PBEsol predicts that a neutral Fe interstitial in SiO2 in P1 (48-atom cell, O-rich) has a formation energy of 5.4 eV.
HISS+SOC gives MoNi4(1 0 1) in I4/m (8.9 Å film) a calculated band gap Eg of 0.0 eV. As measured, bulk MoNi4 (I4/m) has a band gap of 0 eV (metallic, no gap).
r²SCAN+SOC predicts that a neutral missing In atom (next to 4 In and 1 Te) in In5Bi2Te in Fmm2 (32-atom cell, from the pure elements) (remark: doubtful: it includes the strain energy of another functional's geometry) has a formation energy of 0.3 eV.
PBEsol gives a neutral interstitial N atom in Ba2MgSbO6 in Fm-3m (30-atom cell) a density of states N(E) averaged over approximately EF ± 0.4 eV of 0.121 states/eV per atom.
vdW-DF3-opt1 predicts that Sc2RhGeSi(0 1 0) in C2/m (8.0 Å film) has a density of states N(E) averaged over approximately EF ± 0.2 eV of 0.876 states/eV per atom.
rVV10 gives a neutral missing Te atom in CaTlTeI in R3m (28-atom cell, from the pure elements) a formation energy of 3.1 eV.
HSE06 gives Cd7Se5Te2 in I-4m2 a calculated widest band gap in the vicinity of the Fermi level of 1.278 eV and a calculated HOMO-LUMO energy gap ΔEHL of 1.278 eV.
SCAN gives Ta3Pt in Pm-3n (remark: doubtful: the average over energy may be far from the value at the Fermi level itself, and can even change the other way) a density of states N(E) averaged over approximately EF ± 0.4 eV of 0.920 states/eV per atom.